{"compound": "CdTe2Zn", "space_group": "P-4m2", "system": "temperature: 300, bands: hse06, carriers: electrons, doping: 19", "method": "AMSET (r2SCAN's bands fitted to HSE06's, with spin-orbit coupling)", "AMSET-calculated electron mobility μe at 300 K [cm²/Vs]": 596, "μe (AMSET, 300 K, second-best axis) [cm²/Vs]": 608, "fraction of electron scattering due to polar phonons in the pure crystal at 300 K [%]": 97, "electron POP scattering rate at 300 K (undoped crystal) [per ps]": 24.9, "electron mobility at n = 10¹⁹ cm⁻³ and 300 K (AMSET) [cm²/Vs]": 544, "n-type electrical conductivity from AMSET at a carrier density of 10¹⁹ cm⁻³ and T = 300 K [S/cm]": 872}
{"compound": "Nb2Se3", "space_group": "P21/m", "method": "r2SCAN+rVV10", "ρ [g/cm^3]": 6.93, "signed distance to the hull of all other phases (positive above) [meV/atom]": 29, "cohesive energy Ec [eV/atom]": 5.35, "density of states at the Fermi energy [per eV per atom]": 0.40, "experiment": "density 7.012 g/cm³ (Mo2S3 type, X-ray density, X-ray diffraction)"}
{"compound": "CoLuNi3P2", "space_group": "Pmn21", "method": "GGA-PBEsol", "magnetic moment [μB per atom]": 0.00}
{"compound": "AlKS4Si", "space_group": "I-4", "method": "r²SCAN", "magnetic moment [μB per atom]": 0.00}
{"compound": "Ba2Pd4SSb2", "space_group": "P-3m1", "method": "GGA-PBEsol", "ρ [g/cm^3]": 7.61, "density of states at the Fermi energy [per eV per atom]": 0.39}
{"compound": "CaCl2IRb", "space_group": "Cmcm", "method": "r²SCAN", "calculated E_gap [eV]": 4.28}
{"compound": "dolomite-type B2MgO6Sn", "method": "r²SCAN", "remark": "without LO-TO splitting", "highest Γ-point phonon frequency [cm⁻¹]": 1247}
{"compound": "GaPd2Y", "space_group": "Pnma", "method": "r²SCAN", "ρ [g/cm^3]": 8.47, "signed distance to the hull of all other phases (positive above) [meV/atom]": -14, "cohesive energy Ec [eV/atom]": 4.71, "density of states at the Fermi energy [per eV per atom]": 0.57}
{"compound": "Lu2S", "space_group": "R-3m", "method": "r²SCAN", "ρ [g/cm^3]": 9.10, "signed distance to the hull of all other phases (positive above) [meV/atom]": 41, "cohesive energy Ec [eV/atom]": 5.21, "density of states at the Fermi energy [per eV per atom]": 0.74}
{"compound": "CaNO2V", "space_group": "P4mm", "method": "r²SCAN", "ρ [g/cm^3]": 3.80, "cohesive energy Ec [eV/atom]": 5.82}
{"compound": "Sc2BeZn3", "space_group": "R-3m", "method": "r²SCAN", "magnetic moment [μB per atom]": 0.00}
{"compound": "antiperovskite Mg3AsN", "space_group": "Pm-3m", "method": "HSE", "V/N [A^3/atom]": 14.9}
{"compound": "CrB-type HfPt", "method": "anisotropic Eliashberg theory in r2SCAN", "anisotropic Eliashberg Tc (r2SCAN) [K]": 0.0}
{"compound": "PbBr2Cl2", "space_group": "C2/m", "method": "r2SCAN+rVV10", "static dielectric constant": 20.6}
{"compound": "AsGeHf", "space_group": "P4/nmm", "method": "phonons alone in r2SCAN, at 300 K", "r2SCAN electron mean free path at 300 K [nm]": 8.6}
{"compound": "PtSeSn", "space_group": "Pca21", "method": "r²SCAN", "V/N [A^3/atom]": 21.0}
{"compound": "HgI5La", "space_group": "Pm", "method": "r2SCAN+rVV10", "DOS effective mass of electrons mde [mₑ]": 0.59, "electron effective mass in the lightest direction [mₑ]": 0.30, "largest principal value of the conduction-band effective mass tensor [mₑ]": 1.00, "energy of the next band above the CBM at the same k-point, relative to the CBM [eV]": 0.80, "hole density-of-states effective mass [mₑ]": 1.54, "hole effective mass in the lightest direction [mₑ]": 0.32}
{"compound": "BiCs4NaSe", "space_group": "R3m", "method": "HSE", "ΔEf [eV/atom]": -0.67}
{"compound": "F3NaTl2", "space_group": "I4/mmm", "method": "HISS", "band gap calculated with HISS [eV]": 4.10, "calculated difference between the lowest direct and fundamental band gaps (E_dir − Eg) in HISS [eV]": 0.18}
{"compound": "RbHClF", "space_group": "Pmn21", "method": "r²SCAN", "electronic part of the relative permittivity (εel)": 2.05, "lowest optical phonon frequency at Γ [cm⁻¹]": 37, "max. Gamma-point phonon frequency (incl. LO/TO splitting) [cm⁻¹]": 2684, "average frequency ω_avg of the polar lattice vibrations [cm⁻¹]": 68}
{"compound": "La2LiO6Sb", "space_group": "C2/m", "method": "r²SCAN", "remark": "without LO-TO splitting", "highest Γ-point phonon frequency [cm⁻¹]": 682}
{"compound": "thorium nitride fluoride (ThNF)", "space_group": "P4/nmm", "method": "r2SCAN+rVV10", "calculated E_gap [eV]": 3.06, "experiment": "ThNF (R-3m): band gap 3.0 eV (approximate experimental value)"}
{"compound": "BaNaO6Si2", "space_group": "Fm-3m", "method": "r²SCAN", "ρ [g/cm^3]": 5.22, "signed distance to the hull of all other phases (positive above) [meV/atom]": 479, "cohesive energy Ec [eV/atom]": 5.32, "density of states at the Fermi energy [per eV per atom]": 0.41}
{"compound": "Be2Rh", "space_group": "I4/mmm", "method": "GGA-PBEsol", "magnetic moment [μB per atom]": 0.00}